PBEsol run on BBiO4Sr (C2/m, no. 12), fixed BaBiBO4 cell finished: static k value = 24.7
HSE06 run on 4H-silicon carbide, +1.5% [0001]/[1-100] shear strain (remark: without LO-TO splitting) finished: highest-frequency Γ mode without LO–TO splitting = 943 cm^-1; vs experimental value: unstrained SiC (3-layer polytype, F-43m): highest zone-centre phonon = 795 cm⁻¹ (Raman)
PBEsol run on BaPb3Pt (I4mm, no. 107) finished: lowest optical phonon frequency at Γ (imaginary shown as negative) = 38.98 cm^-1
r2SCAN run on As3Y2Zr (I4/mmm, no. 139) finished: bulk modulus B = 95 GPa
PBEsol run on AlGaSc (P4/nmm, no. 129) (remark: doubtful) finished: Drude plasma frequency for light polarized in the basal plane = 4.506 eV
HSE06 run on Ag2Ca3Pd (P4/mmm, no. 123) finished: calculated bandgap energy = 0.00 eV
BEEF-vdW run on Au2BaGa2Zr (Amm2, no. 38) finished: atomic volume = 23.8 Å^3/atom
PBEsol+D3 run on Cl4Cu2Zn (I-42m, no. 121) finished: hole effective mass (harmonic mean over directions) = 1.440 m_0
PBEsol run on F6GaLiNa2 (Fm-3m, no. 225) finished: heat of formation = -2.77 eV per atom
B3LYP run on B3GaN4 (P-43m, no. 215) finished: longitudinal acoustic velocity (polycrystalline average) = 11.87 km/s, aggregate shear-wave velocity VS = 7.367 km/s, Debye temperature derived from elastic moduli = 1250 K
TM run on AlNbO4 (Cmmm), +2% biaxial strain in the (100) plane finished: strain energy = 14.14 meV atom⁻¹, mean in-plane stress σ∥ (positive = tensile) = 10.90 GPa
r2SCAN run on Gd2Si2O7 (C2/m), at 5 GPa finished: lowest optical phonon frequency at Γ (imaginary shown as negative) = 70.72 cm^-1